When Si (Ia-3) is calculated with PET-OMat-S (machine-learned potential), the empirically estimated Vickers hardness is 7.691 GPa, the longitudinal sound velocity vl (polycrystalline) is 7.706 km/s, the isotropic aggregate VS is 4.485 km/s and the Debye temperature derived from elastic moduli is 560.9 K. In the lab, Si (Ia-3) shows a Debye temperature of 517 K (polycrystal, calorimetric, low-temperature heat capacity). In the lab, Si (Fd-3m) shows a microindentation hardness of 1150 kgf/mm², or 11.28 GPa, a longitudinal speed of sound of 8600 m/s, or 8.6 km/s and a transverse speed of sound of 5420 m/s (average value).

We ran PBE on GaSb-I and found that its empirically estimated Vickers hardness is 4.266 GPa, its longitudinal sound velocity vl (polycrystalline) is 3.948 km/s, its isotropic aggregate VS is 2.311 km/s and its Debye temperature derived from elastic moduli is 245.4 K. In the lab, it shows a Knoop hardness of 450 kgf/mm², or 4.41 GPa (300 K), a longitudinal speed of sound of 4.26 km/s (298 K), a transverse speed of sound of 2.52 km/s and a Debye temperature of 267 K (sphalerite, 298 K).

We ran LDA on ordered InSb0.75P0.25 (P-43m, No. 215) and found that its empirically estimated Vickers hardness is 3.521 GPa, its longitudinal sound velocity vl (polycrystalline) is 3.826 km/s, its isotropic aggregate VS is 2.037 km/s and its Debye temperature derived from elastic moduli is 214.3 K.

When diamond cubic Sn is calculated with PBEsol, the empirically estimated Vickers hardness is 3.398 GPa, the longitudinal sound velocity vl (polycrystalline) is 3.574 km/s, the isotropic aggregate VS is 1.990 km/s and the Debye temperature derived from elastic moduli is 202.3 K. Experiment gives it a Debye temperature of 210 K (gray). Experiment gives Sn (I41/amd) a Knoop hardness of 7.2 kgf/mm² (polycrystal, 25 g load), a longitudinal speed of sound of 3.32 km/s (293 K, isotropic solid) and a transverse speed of sound of 1670 m/s (298 K, rolled).

When SC16 AsGa is calculated with r2SCAN+rVV10, the empirically estimated Vickers hardness is 7.933 GPa, the longitudinal sound velocity vl (polycrystalline) is 5.006 km/s, the isotropic aggregate VS is 3.018 km/s and the Debye temperature derived from elastic moduli is 361.1 K. Experimentally, AsGa (F-43m) has a longitudinal speed of sound of 5.24 km/s and a transverse speed of sound of 3.35 km/s (single crystal, 300 K, piezoelectrically active shear mode). Experimentally, AsGa (sphalerite, F-43m) has a Knoop hardness of 7.5 GPa (single crystal, 25 g load, varies with orientation). Experimentally, AsGa (zincblende, F-43m) has a Debye temperature of 344 K (300 K).

We ran PET-OMat-S+D3(BJ) (machine-learned potential) on InSb-I and found that its empirically estimated Vickers hardness is 1.862 GPa, its longitudinal sound velocity vl (polycrystalline) is 3.149 km/s, its isotropic aggregate VS is 1.486 km/s and its Debye temperature derived from elastic moduli is 152.0 K. In experiments on it, the Vickers hardness is 220 kgf/mm², or 2.16 GPa (sphalerite, square pyramid, H50), the longitudinal speed of sound is 3.59 km/s (293 K), the transverse speed of sound is 1.91 km/s (293 K) and the Debye temperature is 200 K (zincblende, 0 K).

We ran MACE-MPA-0 (machine-learned potential) on ordered Sn0.125Si0.875 (P-43m, No. 215) and found that its empirically estimated Vickers hardness is 5.977 GPa, its longitudinal sound velocity vl (polycrystalline) is 6.746 km/s, its isotropic aggregate VS is 3.666 km/s and its Debye temperature derived from elastic moduli is 433.1 K.

When zinc-blende BN is calculated with PET-OMat-S+D3(BJ) (machine-learned potential), the empirically estimated Vickers hardness is 55.07 GPa, the longitudinal sound velocity vl (polycrystalline) is 15.67 km/s, the isotropic aggregate VS is 10.18 km/s and the Debye temperature derived from elastic moduli is 1844 K. As measured, BN (F-43m) has a Knoop hardness of 4700 kgf/mm² (cubic, HK 50), a longitudinal speed of sound of 16000 m/s (zinc blende, orientational average, inelastic X-ray scattering), a transverse speed of sound of 11200 m/s (zinc blende, orientational average, inelastic X-ray scattering) and a Debye temperature of 1730 K (cubic, zinc blende).